Calculated properties

* Li2ZnGe (space group F-43m): LDA (VWN) (remark: doubtful: so small a gap may close between the k-points) calculated band gap 0.03 eV
* rock-salt YAs (space group Fm-3m): PET-OMat-S (machine-learned potential) shear modulus (Hill average) 48.53 GPa, Young's modulus (Hill average) 119.4 GPa, elastic constant C11 173.6 GPa, elastic constant C12 23.72 GPa, elastic constant C44 36.02 GPa, Poisson's ratio (Hill average) 0.230
* InGaN2 (space group P-4m2), -2.4% uniaxial strain parallel to [001]: PBEsol on HSE06 bands + spin-orbit coupling electron mobility at 300 K (mean over directions) 2811 cm²/(V s), electron mobility at 300 K (along the stress) 2659 cm²/(V s), electron mobility at 300 K (across the stress, on average) 2887 cm²/(V s), hole mobility at 300 K (mean over directions) 108.7 cm²/(V s), hole mobility at 300 K (along the stress) 95.76 cm²/(V s), hole mobility at 300 K (across the stress, on average) 115.2 cm²/(V s)
* Al3AsSb2 (space group P3m1), +3% [0001] uniaxial strain, lateral dimensions fixed: DFT (PBEsol) mean distance to the nearest neighbour 2.591 Å, shortest distance from Al to its first shell of neighbours 2.511 Å, longest distance from Al to its first shell of neighbours 2.719 Å
* hexagonal WC (space group P-6m2), pressure: 2.5 GPa: DFT (PBEsol) (remark: without LO-TO splitting) highest zone-center phonon 627 cm-1
* TiMo3Al2C2 (space group P3m1): SevenNet-l3i5 (machine-learned potential) shear modulus (Hill average) 64.12 GPa, Young's modulus (Hill average) 169.7 GPa, elastic constant C11 238.2 GPa, elastic constant C12 108.5 GPa, elastic constant C13 123.5 GPa, elastic constant C33 251.0 GPa
* hcp Mg, pressure: 2 GPa: DFT (PBEsol) volume 21.4 Å³/atom [experiment: Mg (P63/mmc) at ambient pressure: volume 23.79 Å³/atom (diffraction)]
* TaNbN (space group P3m1): DFT (PBEsol) volume 13.3 Å³/atom